DFT results

With r²SCAN, we obtain for tetragonal Ba2MnZn2As2O2 in No. 139 (+0.5% (001) biaxial strain) a lattice constant a of 4.244 Å, a lattice constant c of 19.39 Å, a density of 6.107 g/cm³, a mean distance to the nearest neighbour of 2.465 Å, a shortest distance from Mn to its first shell of neighbours of 2.122 Å and a longest distance from Mn to its first shell of neighbours of 2.122 Å. Experiment gives unstrained Ba2MnZn2As2O2 (I4/mmm) a = 4.243, c = 19.509 Å (295 K, powder neutron diffraction).

Calculations on monoclinic AgCuGa2TeS3 in No. 8 with HSE (remark: doubtful) yield a hole mass (harmonic mean over directions) of 0.423 m_e.

Calculations on BeMg3S3Se in R3m with GGA-PBEsol yield an elastic constant C13 of 40.54 GPa, an elastic constant C33 of 120.5 GPa, an elastic constant C44 of 12.26 GPa, a Poisson's ratio (Hill average) of 0.367, a longitudinal speed of sound in a polycrystal of 5.728 km/s and a transverse speed of sound in a polycrystal of 2.629 km/s.

With DD-RSH-CAM, we obtain for orthorhombic Ge2N2O in No. 36 (+0.8% (001) biaxial strain) a calculated band gap of 5.67 eV.

Calculations on tetragonal TiRhAl2 in No. 99 with GGA-PBEsol yield a density of states within about 0.2 eV of the Fermi level of 0.772 states/eV per atom, a mean Fermi velocity of 2.336 10⁵ m/s, an elastic constant C11 of 144.6 GPa, an elastic constant C12 of 158.3 GPa, an elastic constant C13 of 133.7 GPa and an elastic constant C33 of 166.6 GPa.

Calculations on Co2NiAl in P4/mmm with GGA-PBEsol yield a net moment of 0.70 μB/atom.

Calculations on tetragonal YBiO2F2 in No. 115 with DD-r2SCANH yield an onset of strong absorption (10 per μm) of 5.743 eV, a reflectance at 589 nm of 10.93 %, a refractive index at 589 nm of 1.988, an extinction coefficient at 589 nm of 0.000, a refractive index at 193 nm of 2.306 and an extinction coefficient at 193 nm of 0.596.

Calculations on pyrite-type RuS2 in Pa-3 (at 3 GPa) with DFT-LDA yield a volume of 14.1 Å³/atom. As measured, RuS2 (Pa-3) at ambient pressure has a volume of 14.72 Å³/atom (diffraction).